First-principles data

formula & symmetry & case & functional & remark & result & lab value \\
\hline
AgSiF6 & P-1 & - & LDA & doubtful: it relaxed to a cell whose proportions differ from the given one's by over 8% & cell volume per atom 10.8 Å^3/atom & - \\
Zr3CN2 & P-3m1 & - & PBEsol & - & electronic density of states near the Fermi level (within about 0.2 eV) 0.298 states/eV per atom & - \\
Si5GeN8 & Pm & +2% (001) biaxial strain & PBE+D3 & - & average electron effective mass 0.51 m0 & - \\
RhO2 & - & 2D sheet & r2SCAN & - & electron work function 7.14 eV & - \\
GeSi7C7Sn & P3m1 & -1% uniaxial strain along [0001] & r2SCAN & - & electronic density of states near the Fermi level (within about 0.4 eV) 0.119 states/eV per atom & - \\
TiO2 & P42/nmc & fixed HfO2 cell & r2SCAN & without LO-TO splitting & highest phonon wavenumber at q = 0 (without LO–TO splitting) 589 cm-1 & unstrained TiO2 (P42/mnm): highest zone-centre phonon = 828 cm⁻¹ (300 K, polarised Raman) \\
AlB2N3 & Imm2 & +0.75% [010]/[001] shear strain & PBE & - & average electron effective mass 0.41 m0 & - \\
PtSSe & P3m1 & - & LDA & - & cell volume per atom 19.3 Å^3/atom & - \\
Zr3Si3N8 & R3 & - & r2SCAN & - & lattice parameter a 9.243 angstrom; c-axis lattice parameter 6.717 angstrom; D_calc 4.712 g/cm³; mean nearest-neighbour (NN) spacing 1.802 angstrom; shortest N–X distance (X in the first shell) 1.699 angstrom; longest N bond length in the first coordination shell 1.976 angstrom & - \\
CaAl2HfO6 & Imm2 & -1.2% uniaxial strain along [100] & LDA & - & average electron effective mass 1.12 m0 & - \\
tetragonal HfO2 & - & - & PBEsol & - & energy relative to the Pca21 phase 23.59 meV per atom & - \\
GaAl2P3 & P3m1 & -1% biaxial strain in the (11-20) plane & PBEsol & - & lattice parameter a 3.839 angstrom; c-axis lattice parameter 9.362 angstrom; D_calc 2.986 g/cm³; mean nearest-neighbour (NN) spacing 2.347 angstrom; shortest P–X distance (X in the first shell) 2.344 angstrom; longest P bond length in the first coordination shell 2.359 angstrom & - \\
ScGaMgO4 & R3m & - & PBEsol & without LO-TO splitting & highest phonon wavenumber at q = 0 (without LO–TO splitting) 662 cm-1 & - \\
Sc3In2Al3N8 & Cm & Cm ordering, 67% unlike pairs & PET-OMAD-S+D3(BJ) (machine-learned potential) & - & polycrystalline shear modulus in the Voigt-Reuss-Hill approximation 103.8 GPa; polycrystalline Young's modulus (Hill) 261.1 GPa; relative energy taking the C2/m atomic ordering with 33% unlike-species pairs as zero 49.53 meV per atom; Poisson's ratio (Hill) 0.258; polycrystalline P-wave velocity 7.577 km s⁻¹; transverse acoustic velocity v_T in polycrystalline form 4.327 km s⁻¹ & - \\
BiTaO4 & Cmmm & - & PBEsol & doubtful: it includes the strain energy of another functional's geometry & formation energy per atom -2.17 eV/atom & - \\
Ge5C3 & Pm & - & r2SCAN & - & electronic density of states near the Fermi level (within about 0.2 eV) 0.053 states/eV per atom & - \\
LaRu3As2 & P6/mmm & -0.8% (0001) biaxial strain & PBEsol & - & cell volume per atom 16.9 Å^3/atom & - \\
ScBi2FeO6 & R3 & biaxially strained by +3% in the (0001) plane, cell otherwise fixed & PBEsol & - & mean nearest-neighbour (NN) spacing 2.069 angstrom; shortest Bi–X distance (X in the first shell) 2.242 angstrom; longest Bi bond length in the first coordination shell 2.628 angstrom & - \\
GaInO3 & Cm & - & PBE & - & D_calc 6.162 g/cm³; mean nearest-neighbour (NN) spacing 1.977 angstrom; lattice parameter a 12.53 angstrom; b-axis lattice constant 3.226 angstrom; c-axis lattice parameter 6.446 angstrom; ∠(a, c) of the conventional cell 105.8 degrees & - \\
YAlO3 & R-3c & +1% (0001) biaxial strain & PW91 & - & cell volume per atom 10.5 Å^3/atom & unstrained YAlO3 (P63/mmc): volume = 12.34 Å³/atom (diffraction) \\
HfNbCr2Mo4 & P4/mmm & uniaxial [001] strain of +2% & PBEsol & doubtful: the average over energy may be far from the value at the Fermi level itself, and can even change the other way & electronic density of states near the Fermi level (within about 0.2 eV) 0.713 states/eV per atom & - \\
Y12Ni6In & Im-3 & - & PBE & - & cell volume per atom 24.2 Å^3/atom & - \\
MgZnO2 & C2 & - & SevenNet-l3i5 (machine-learned potential) & - & cell volume per atom 12.3 Å^3/atom & - \\
ilmenite-type MgSnO3 & - & - & PBE & - & elastic modulus C33 218.8 GPa; elastic modulus C44 64.20 GPa; Poisson's ratio (Hill) 0.278; polycrystalline P-wave velocity 6.629 km s⁻¹; transverse acoustic velocity v_T in polycrystalline form 3.677 km s⁻¹; Debye temperature from elastic wave velocities 537.0 K & - \\